Formula & Symmetry & Case & Method & Remark & Result & experiment \\
\hline
P & R3̄m & - & PET-OMat-S+D3(BJ) (machine-learned potential) & - & V/N 22.2 Å³ per atom & P (Cmce): volume = 19.03 Å³/atom (293 K, diffraction) \\
L12 Ni₃Mn & Pm3̄m & - & DFT-LDA & doubtful & avg. Fermi velocity vF 2.006 10⁵ m/s & - \\
Na₂ScSbTe₄ & P2/m & - & HSE06 hybrid DFT & - & calculated energy band gap 1.44 eV & - \\
CoSn & P2₁/m & - & PET-OMat-S (machine-learned potential) & - & frequency of the lowest Γ-point optical mode (negative values denote imaginary frequencies) 117.1 cm^-1 & - \\
Ga₅Al₂SbAs₆ & R3m & [112̄0] axis strained by +3%, remaining dimensions unchanged & DFT (PBEsol) & - & average nearest-neighbour interatomic distance 2.476 angstrom; distance from antimony to the closest atom in its first coordination shell 2.578 angstrom; longest Sb bond length in the first coordination shell 2.654 angstrom & - \\
Te & Pm3̄m & at 4.5 GPa & MS-PBEl & - & V/N 29.6 Å³ per atom & Te (P3221) at ambient pressure: volume = 33.77 Å³/atom (diffraction) \\
Pd₇In & I4/mmm & +2% strain applied along the [100] axis & r2SCAN meta-GGA & - & lattice parameter c 15.79 angstrom; volumetric mass density 11.54 g/cm3; average nearest-neighbour interatomic distance 2.766 angstrom; distance from palladium to the closest atom in its first coordination shell 2.756 angstrom; longest Pd bond length in the first coordination shell 2.831 angstrom; mean transverse normal strain -0.858 % & - \\
SrBi2O4 & C2/m & +1% uniaxial strain along [001] & rVV10 & - & frequency of the lowest Γ-point optical mode (negative values denote imaginary frequencies) 36.54 cm^-1 & - \\
IrRhZn₄Si₂ & P6̄m2 & - & DFT-LDA & - & V/N 14.0 Å³ per atom & - \\
GaAl₃P₂Bi₂ & R3m & biaxially strained by -1.5% in the (0001) plane & MACE-MPA-0 (machine-learned potential) & - & E(ε) − E(0) 3.360 meV atom⁻¹; ⟨σ∥⟩ (tension positive) -1.368 GPa & - \\
In₂AlBP₄ & Amm2 & - & r2SCAN meta-GGA & - & formation energy -0.24 eV per atom & - \\
Cu₂Al₂STe₃ & C2 & - & DFT-LDA & - & harmonic average of the effective mass of holes over crystal directions 0.279 m₀ & - \\
Cd₂Zn₃SSe₄ & R3m & biaxially strained by -1.5% in the (112̄0) plane & HISS & - & calculated energy band gap 2.31 eV & - \\
SrIn₂Se₄ & I422 & - & WC & - & electron band mass 0.20 m₀ & - \\
Ca3Zn & P-6m2 & - & LDA (VWN) & - & calculated energy band gap 0.00 eV & - \\
ZnCd3C4N8 & R-3m & - & PET-OMAD-S (machine-learned potential) & - & V/N 12.4 Å³ per atom & - \\
LiRbTe & F4̄3m & - & PET-OMAD-S (machine-learned potential) & doubtful: the cell is unstable against strain in DFT & elastic stiffness c11 24.94 GPa; elastic stiffness c12 11.56 GPa; elastic stiffness c44 -24.93 GPa & - \\
InAl4PAs4 & R3m & +3% biaxial strain in the (0001) plane & DFT (PBEsol) & - & frequency of the lowest Γ-point optical mode (negative values denote imaginary frequencies) 42.42 cm^-1; directionally averaged lattice thermal conductivity κL at 300 K 19.08 W m-1 K-1; lattice thermal conductivity perpendicular to the c axis at 300 K 24.60 W m-1 K-1; Tr(κL)/3 at 300 K with zero isotopic mass variance 19.09 W m-1 K-1 & - \\
Rh₂CdMg₃ & Cmmm & - & r2SCAN+D3(BJ) & - & formation energy -0.40 eV per atom & - \\
RbInO₂ & R3̄m & - & WC & - & formation energy -1.59 eV per atom & - \\
PCl3 & P-1 & - & r2SCAN+rVV10 & - & formation energy -0.86 eV per atom & - \\
PbSn₄SeTe₄ & I4mm & - & optB88-vdW & - & harmonic average of the effective mass of holes over crystal directions 0.132 m₀ & - \\
In4NP2As & P-4m2 & - & PET-OMat-S (machine-learned potential) & - & bulk elastic modulus 64 GPa & - \\
NaCa₂AlS₄ & I4̄2m & - & DFT (PBEsol) & - & electron band mass 0.31 m₀ & - \\